Simulation summary

With PBEsol, we obtain for a nanosheet of BiSbIBr5 a formation energy per atom of -0.80 eV per atom.
With PBE, we obtain for rhombohedral BeHg2Zn2Te5 [No. 160] a stiffness matrix element C44 of 15.90 GPa.
Calculations on body-centered cubic molybdenum(0 0 1) (6.3 Å thick film) with PBE yield a mean nearest-neighbor separation of 2.609 Å, a slab thickness between the outermost nuclei of 4.413 Å and a minimum atomic pair distance r_min of 2.609 Å.
With MACE-MPA-0 (machine-learned potential), we obtain for orthorhombic PdPt5Ge3 [No. 38] an atomic volume of 15.7 Å³/atom.
With r2SCAN, we obtain for orthorhombic Au2AgSn(0 0 1) [No. 63] (4.9 Å thick film) (remark: doubtful) a D(E) averaged from about 0.2 eV below to about 0.2 eV above EF of 0.362 states/eV per atom.
With PBE, we obtain for monoclinic Zr2NiP(0 1 0) [No. 11] (5.5 Å thick film) a workfunction of 3.50 eV.
With PET-OMAD-S (machine-learned potential), we obtain for monoclinic SnSi5C2 [No. 8] a lowest optical phonon frequency at Γ (imaginary shown as negative) of 91.65 cm-1.
Experimentally, LiRh (P-6m2) has a band gap of 0 eV (a metal, no gap). With PBE, we obtain for hexagonal LiRh [No. 187] a computed VBM–CBM gap of 0.00 eV.
With PBE+D3, we obtain for a phosphorus-on-germanium substitution (PGe) in zinc-blende SnGe (25% P-doped) (remark: doubtful) a D(E) averaged from about 0.4 eV below to about 0.4 eV above EF of 0.280 states/eV per atom.
Calculations on a neutral Ti-on-Zr antisite in TiZrN2 [R-3m] (28-atom cell) with MS2 yield a D(E) averaged from about 0.4 eV below to about 0.4 eV above EF of 0.413 states/eV per atom.
Calculations on a neutral lead vacancy defect (VPb) in orthorhombic ScPb2NbO6 [No. 38] (30-atom simulation cell, with respect to the elemental phases) with MACE-MPA-0+D3(BJ) (machine-learned potential) yield a formation enthalpy of 3.52 eV.
With PBEsol, we obtain for a slab cut parallel to the (0001) plane of Li5In4 (approximately 9 Å thick, {111} in cubic notation, with cadmium replacing the outermost lithium) (remark: doubtful) a workfunction of 4.11 eV.
Calculations on AuCd-type MoIr(0 0 1) (14.4 Å thick film) with PBEsol yield a workfunction of 5.11 eV.
Calculations on CoNiGe2 [Pmc21] with r2SCAN yield a computed VBM–CBM gap of 0.00 eV.
Calculations on a nanosheet of monoclinic WMo2S3Se3 [No. 8] (1L) with PBE+D3(BJ) (remark: doubtful) yield an electron affinity of 3.95 eV.
Experiment gives AlN (P63mc) an ionisation energy of 9.5 eV (air-exposed epitaxial film, unchanged after sputter and anneal, synchrotron ARUPS). With PBE0@PBE, we obtain for wurtzite aluminum nitride(10-10) (8.1 Å thick film) a VBM depth below vacuum of 6.96 eV.